rock-salt lead monoselenide; LDA; volume per atom: 27.0 Å³ per atom; vs experiment: volume 28.71 Å³/atom (diffraction)
LiNbO2 (lithium niobite) [P63/mmc, #194], Vac_O[0], pure-element reservoirs, 32-atom supercell; LDA; E_form: 6.29 eV
Na4IrO4 [I4/m, #87], (0 0 1) slab, film 4.8 angstroms in thickness; PBE; mean NN distance: 2.090 Å; height difference between the highest and lowest nuclei in the film: 2.366 Å; minimum atomic pair distance r_min: 1.948 Å
HfMoSi [Pnma, #62], (0 0 1) slab, film 16.3 angstroms in thickness; PBE; calculated E_gap: 0.00 eV
Au3TaS2Te2 [Cmm2, #35], Br_S, at a (010) biaxial strain of -0.8% (ordered structure's axes), site fraction 1/8; LDA (remark: doubtful: the moment doesn't fit the electron count, so bands are partly filled on this k-mesh); cell spin magnetic moment: 0.600 Bohr magnetons; maximum spin magnetic moment on a single atom: 0.147 Bohr magnetons
CaBr2, neutral Br vacancy in a sheet, 36-atom cell; PBE+D3(BJ) (remark: doubtful); conduction band minimum below the vacuum level: 3.56 eV
Tl2SrPbI6 [C2/m]; r²SCAN; volume per atom: 43.0 Å³ per atom
MgIn3 [Pm-3m, #221], (1 1 1) slab, film 8.0 angstroms in thickness; PET-OMat-S (machine-learned potential); surface energy σ: 0.34 J m-2
ordered Ta0.25Nb0.75Cr2 [P3m1, #156]; optB88-vdW; density of states within about 0.4 eV of the Fermi energy: 1.081 states/eV per atom
CdV2O6 (cadmium metavanadate) [C2/m, #12], (0 1 0) slab, film 3.6 angstroms in thickness; PBE+D2 (remark: doubtful: it includes the strain energy of another functional's geometry); surface energy σ: 0.52 J m-2
ordered Sn0.5Ge0.5O2 [Cmmm, #65], Vac_Ge[0], periodic cell with 24 atoms; LAK; cell spin magnetic moment: 4 Bohr magnetons; maximum spin magnetic moment on a single atom: 0.525 Bohr magnetons
orthorhombic PtSi [Pnma], (100) surface, 11.1 Å film; optB88-vdW (remark: doubtful: it includes the strain energy of another functional's geometry); surface energy σ: 1.66 J m-2
stishovite (SiO2) [P42/mnm], (001) surface, 12.1 Å film; SevenNet-l3i5+D3(BJ) (machine-learned potential); surface energy σ: 2.96 J m-2; vs experiment: SiO2 (amorphous): mean surface energy 0.27 J/m² (surface enthalpy)
HfTi2N3 [P-3m1, #164]; LDA (remark: doubtful: it includes the strain energy of another functional's geometry); ΔHf: -2.16 eV atom⁻¹
VTaC2 [P4/mmm, #123], (1 1 0) slab, film 6.5 angstroms in thickness; PBEsol; E_vac − EF: 3.93 eV
AuAg6 [R-3, #148], (11-20) slab, film 7.6 angstroms in thickness; PBEsol; mean NN distance: 2.767 Å; height difference between the highest and lowest nuclei in the film: 6.700 Å; minimum atomic pair distance r_min: 2.718 Å